Simulation summary

Mn2Mo3O8 (R3m) by r²SCAN+U → maximum on-site magnetic moment 4.19 μ_B, magnetic polarization J 0.00 T, ferromagnetic stabilization energy relative to the lowest competing magnetic order -22 meV per magnetic atom [lab value: Mn2Mo3O8 (P63mc): ordered moment = 4.2 μB (for Mn, with the two Mn sites' moments constrained to be equal, at 2 K, by neutron diffraction, on a powder)]
CaFe2B6 (Immm) by r2SCAN → maximum on-site magnetic moment 1.44 μ_B, magnetic polarization J 0.00 T, modulus of the electron spin polarization P(EF) 0.0 %, ferromagnetic stabilization energy relative to the lowest competing magnetic order -66 meV per magnetic atom
ZnCoW2O8 (zinc cobalt tungsten oxide) (#3) by r²SCAN+U → maximum on-site magnetic moment 2.62 μ_B, magnetic polarization J 0.00 T, ferromagnetic stabilization energy relative to the lowest competing magnetic order -1 meV per magnetic atom
chromium difluoride (#125) by PBE → maximum on-site magnetic moment 2.56 μ_B, magnetic polarization J 0.00 T, ferromagnetic stabilization energy relative to the lowest competing magnetic order -227 meV per magnetic atom [lab value: CrF2 (P21/c): ordered moment = 3.96 μB (for Cr, 4.2 K)]
MnFeGaGe2 (manganese iron gallium germanide) (#156) by r2SCAN → maximum on-site magnetic moment 3.16 μ_B, magnetic polarization J 0.00 T, modulus of the electron spin polarization P(EF) 0.0 %, ferromagnetic stabilization energy relative to the lowest competing magnetic order -29.7 meV per magnetic atom
NaCo2Mn3O8 (sodium cobalt manganese oxide) (#12) by r2SCAN → maximum on-site magnetic moment 3.19 μ_B, magnetic polarization J 0.32 T, ferromagnetic stabilization energy relative to the lowest competing magnetic order -95 meV per magnetic atom
chromium(IV) fluoride (#5) by r²SCAN+U → maximum on-site magnetic moment 1.59 μ_B, magnetic polarization J 0.00 T, ferromagnetic stabilization energy relative to the lowest competing magnetic order -2 meV per magnetic atom
Ca4U2O9 (calcium uranium oxide) (#165) by r2SCAN → maximum on-site magnetic moment 0.88 μ_B, ferromagnetic stabilization energy relative to the lowest competing magnetic order -1 meV per magnetic atom
K2AgFeF6 (Fm-3m) by r²SCAN+U → maximum on-site magnetic moment 4.05 μ_B, magnetic polarization J 0.00 T, ferromagnetic stabilization energy relative to the lowest competing magnetic order -8 meV per magnetic atom
Eu5Nb4O16(AsO4) (#15) by r2SCAN (remark: the magnetic order is undecided) → maximum on-site magnetic moment 5.96 μ_B, magnetic polarization J 0.91 T
EuBi3O4Cl4 (#25) by r²SCAN+rVV10 (remark: the magnetic order is undecided) → maximum on-site magnetic moment 6.02 μ_B, magnetic polarization J 0.32 T, ferromagnetic stabilization energy relative to the lowest competing magnetic order 0.0 meV per magnetic atom
V-Fe-Pt compound VFePt2 (#123) by PBE → maximum on-site magnetic moment 3.00 μ_B, magnetic polarization J 0.00 T, modulus of the electron spin polarization P(EF) 0.0 %, ferromagnetic stabilization energy relative to the lowest competing magnetic order -21 meV per magnetic atom
PbNiO3 (R3c) by r²SCAN+U+rVV10 → maximum on-site magnetic moment 1.67 μ_B, magnetic polarization J 0.00 T, ferromagnetic stabilization energy relative to the lowest competing magnetic order -48 meV per magnetic atom
Be2MnO4 (beryllium manganese oxide) (#65) by r²SCAN+U → maximum on-site magnetic moment 2.55 μ_B, magnetic polarization J 0.00 T, ferromagnetic stabilization energy relative to the lowest competing magnetic order -19 meV per magnetic atom
Cu3CrF12 (copper chromium fluoride) (#14) by r²SCAN+U → maximum on-site magnetic moment 2.11 μ_B, magnetic polarization J 0.00 T
Fr2MnF5 (francium manganese fluoride) (#5) by r²SCAN+U+rVV10 (remark: the magnetic order is undecided) → maximum on-site magnetic moment 3.27 μ_B, magnetic polarization J 0.30 T, ferromagnetic stabilization energy relative to the lowest competing magnetic order 0.0 meV per magnetic atom
EuIr2B2 (Fddd) by PBE → maximum on-site magnetic moment 6.64 μ_B, magnetic polarization J 1.05 T, modulus of the electron spin polarization P(EF) 66 %, ferromagnetic stabilization energy relative to the lowest competing magnetic order 7 meV per magnetic atom
Lu2CoMnO6 (P21/c) by r²SCAN+U → maximum on-site magnetic moment 2.72 μ_B, magnetic polarization J 0.66 T, ferromagnetic stabilization energy relative to the lowest competing magnetic order 3 meV per magnetic atom [lab value: saturation moment per atom = 0.6 μB (monoclinic double perovskite, ceramic, in a saturating field, 0.5 K, pulsed-field extraction magnetometry)]
Ba3SrCuO5 (barium strontium copper oxide) (#59) by r2SCAN → maximum on-site magnetic moment 0.43 μ_B, magnetic polarization J 0.00 T, ferromagnetic stabilization energy relative to the lowest competing magnetic order -56 meV per magnetic atom
ferrous perrhenate (#12) by r²SCAN+rVV10 → maximum on-site magnetic moment 3.49 μ_B, magnetic polarization J 0.29 T, modulus of the electron spin polarization P(EF) 100 %, ferromagnetic stabilization energy relative to the lowest competing magnetic order 0.0 meV per magnetic atom
SrFeN2 (I-42d) by r2SCAN → maximum on-site magnetic moment 2.35 μ_B, magnetic polarization J 0.00 T, modulus of the electron spin polarization P(EF) 0.0 %, ferromagnetic stabilization energy relative to the lowest competing magnetic order -386 meV per magnetic atom
Co-Pt-Zn compound CoPt2Zn (#139) by r2SCAN → maximum on-site magnetic moment 2.13 μ_B, magnetic polarization J 0.49 T, modulus of the electron spin polarization P(EF) 30 %, ferromagnetic stabilization energy relative to the lowest competing magnetic order 31 meV per magnetic atom
UIrGe (uranium iridium germanide) (#62) by r2SCAN → maximum on-site magnetic moment 1.94 μ_B, magnetic polarization J 0.00 T, modulus of the electron spin polarization P(EF) 0.0 %, ferromagnetic stabilization energy relative to the lowest competing magnetic order -48 meV per magnetic atom [lab value: ordered moment = 0.36 μB (TiNiSi type, single crystal, for U, neutron diffraction)]
Ca-Co-Zn compound Ca2Co3Zn14 (#166) by r2SCAN → maximum on-site magnetic moment 1.38 μ_B, magnetic polarization J 0.17 T, modulus of the electron spin polarization P(EF) 34 %, ferromagnetic stabilization energy relative to the lowest competing magnetic order 36 meV per magnetic atom
Pr2Cr2Si4C (Cmmm) by PBE (remark: 4f moments left out) → maximum on-site magnetic moment 0.95 μ_B, magnetic polarization J 0.15 T, modulus of the electron spin polarization P(EF) 7 %, ferromagnetic stabilization energy relative to the lowest competing magnetic order 1 meV per magnetic atom
LiMn2BO6 (#43) by r²SCAN+U → maximum on-site magnetic moment 2.50 μ_B, magnetic polarization J 0.00 T, ferromagnetic stabilization energy relative to the lowest competing magnetic order -4 meV per magnetic atom
K3Fe2Cl9 (potassium iron chloride) (#8) by r²SCAN+U+rVV10 → maximum on-site magnetic moment 3.97 μ_B, magnetic polarization J 0.00 T, ferromagnetic stabilization energy relative to the lowest competing magnetic order -60 meV per magnetic atom
Gd-Ru-Os-Ga compound Gd2Ru3Os2Ga9 (#107) by r2SCAN → maximum on-site magnetic moment 7.06 μ_B, magnetic polarization J 0.00 T, modulus of the electron spin polarization P(EF) 0.0 %, ferromagnetic stabilization energy relative to the lowest competing magnetic order -10 meV per magnetic atom
NaLiMn2F6 (sodium lithium manganese fluoride) (#7) by r2SCAN → maximum on-site magnetic moment 4.20 μ_B, magnetic polarization J 0.00 T, ferromagnetic stabilization energy relative to the lowest competing magnetic order -29.8 meV per magnetic atom
MnAl3O6 (manganese aluminum oxide) (#2) by PBE → maximum on-site magnetic moment 3.19 μ_B, magnetic polarization J 0.00 T, ferromagnetic stabilization energy relative to the lowest competing magnetic order -10 meV per magnetic atom
RbKMnFe4O9 (#2) by r²SCAN+U → maximum on-site magnetic moment 3.97 μ_B, magnetic polarization J 0.16 T, ferromagnetic stabilization energy relative to the lowest competing magnetic order -179 meV per magnetic atom
CsKNi2F6 (cesium potassium nickel fluoride) (#123) by r²SCAN+U → maximum on-site magnetic moment 1.75 μ_B, ferromagnetic stabilization energy relative to the lowest competing magnetic order -59 meV per magnetic atom